{"compound": "SiGe", "space_group": "P6̄m2", "system": "-1% biaxial strain in the (10-10) plane", "method": "DFT (PBE)", "lattice parameter c [Å]": 6.456, "D_calc [g/cm^3]": 3.848, "⟨d_NN⟩ [Å]": 2.388, "shortest Ge–neighbor distance in the first coordination shell [Å]": 2.412, "longest center-to-vertex distance in the Ge coordination polyhedron [Å]": 2.481, "lattice strain Δd/d_0 of the (101̄0) planes [%]": 0.434}
{"compound": "Al₂SeS", "space_group": "Pmn2₁", "system": "+1% uniaxial strain along [001]", "method": "DFT (PBE)", "longest center-to-vertex distance in the Se coordination polyhedron [Å]": 2.481, "strain averaged over the two transverse directions [%]": -0.461}
{"compound": "Hf2WTaO8", "space_group": "Cmmm", "system": "-3% biaxial strain in the (001) plane", "method": "DFT-LDA", "unit-cell parameter a [Å]": 6.518, "unit-cell parameter b [Å]": 6.657, "lattice parameter c [Å]": 6.310, "D_calc [g/cm^3]": 10.31, "⟨d_NN⟩ [Å]": 1.993, "shortest Ta–neighbor distance in the first coordination shell [Å]": 1.965}
{"compound": "Ti₂SnSiO₈", "space_group": "Pmmm", "method": "DFT (PBEsol)", "lowest zone-center optical phonon frequency (negative if imaginary) [cm^-1]": -209.6}
{"compound": "TiO2(B)", "space_group": "C2/m", "system": "-2% uniaxial strain along [010]", "method": "PET-OMat-S (machine-learned potential)", "volume per atom [Å3/atom]": 12.1, "experiment": "unstrained TiO2 (P42/mnm): volume 10.39 Å³/atom (diffraction)"}
{"compound": "V3PdHg8", "space_group": "P4/mmm", "method": "optB86b-vdW", "spin polarisation of the electronic states near the Fermi level [%]": 32.02, "largest local magnetic moment (spin contribution) [Bohr magnetons]": 2.660}
{"compound": "W₃MoS₈", "space_group": "P6̄m2", "system": "at 1.5 GPa", "method": "r2SCAN meta-GGA", "calculated band-gap energy [eV]": 0.84, "experiment": "Mo0.25W0.75S2 (alloy, P63/mmc): optical gap 1.9 eV (1 layer, reflectance contrast at room temperature)"}
{"compound": "cubic lead hafnium oxide", "method": "mBJ", "harmonic mean of the directional hole effective masses [m_e]": 0.612}
{"compound": "gallium monoselenide", "space_group": "P6₃/mmc", "method": "PET-OMAD-S (machine-learned potential)", "volume per atom [Å3/atom]": 20.6, "experiment": "GaSe (P-6m2): volume 24.14 Å³/atom (diffraction)"}
{"compound": "HfSi4C5", "space_group": "P3m1", "method": "DFT (PBEsol)", "formation enthalpy [eV per atom]": -0.14}
{"compound": "Zn₂As₃I", "space_group": "C2/c", "system": "+0.75% uniaxial strain along [010]", "method": "PBE+D3", "volume per atom [Å3/atom]": 23.8}
{"compound": "PbZnS₂", "space_group": "P3m1", "method": "PET-MAD-S 1.6 (machine-learned potential)", "remark": "without LO-TO splitting", "highest optical phonon frequency at Γ [cm^-1]": 299}
{"compound": "CoAg₃Cu₂Sn₆", "space_group": "P3̄m1", "method": "PET-OMat-S (machine-learned potential)", "volume per atom [Å3/atom]": 21.2}
{"compound": "Lu₃In₂As₅", "space_group": "C2/m", "method": "DFT (PBEsol)", "remark": "doubtful: it includes the strain energy of another functional's geometry", "formation enthalpy [eV per atom]": -0.79}
{"compound": "Mo₃ReS₈", "space_group": "Imm2", "system": "+2% biaxial strain in the (001) plane", "method": "GFN1-xTB (tight binding)", "remark": "doubtful: it relaxed to a cell whose proportions differ from the given one's by over 8%", "calculated band-gap energy [eV]": 0.00}
{"compound": "GaBNSb", "space_group": "P3m1", "system": "+3.6% shear strain between [11-20] and [1-100]", "method": "DFT (PBEsol)", "⟨d_NN⟩ [Å]": 1.849, "shortest B–neighbor distance in the first coordination shell [Å]": 1.554, "longest center-to-vertex distance in the B coordination polyhedron [Å]": 1.554}
{"compound": "Ag₂TaNbO₆", "space_group": "C2", "method": "HSE06@PBE", "calculated band-gap energy [eV]": 3.15}
{"compound": "BC8 carbon", "method": "r2SCAN meta-GGA", "volume per atom [Å3/atom]": 5.6, "experiment": "C (Fd-3m): volume 5.67 Å³/atom (293 K, diffraction)"}
{"compound": "copper monoxide", "system": "ultrathin sheet, +2.4% uniaxial strain in its plane, at right angles to a shortest lattice vector", "method": "DFT-LDA", "remark": "doubtful", "strain energy per atom [meV/atom]": 5.441}
{"compound": "bcc elemental tantalum", "method": "r2SCAN meta-GGA", "bulk modulus B_0 [GPa]": 204, "experiment": "bulk modulus 200 GPa (300 K)"}
{"compound": "TaNb₂C₃", "space_group": "Immm", "system": "+2% biaxial strain in the (001) plane", "method": "PW91", "volume per atom [Å3/atom]": 11.6}
{"compound": "TiNiCoAl", "space_group": "P4mm", "method": "MACE-MPA-0 (machine-learned potential)", "bulk modulus B_0 [GPa]": 166}
{"compound": "Mn6AuInC2", "space_group": "P4/mmm", "method": "DFT (PBE)", "magnetization M [Bohr magnetons per atom]": 1.44}
{"compound": "CaZrCo₅Ni₅", "space_group": "Cmm2", "method": "DFT (PBE)", "magnetization M [Bohr magnetons per atom]": 0.68}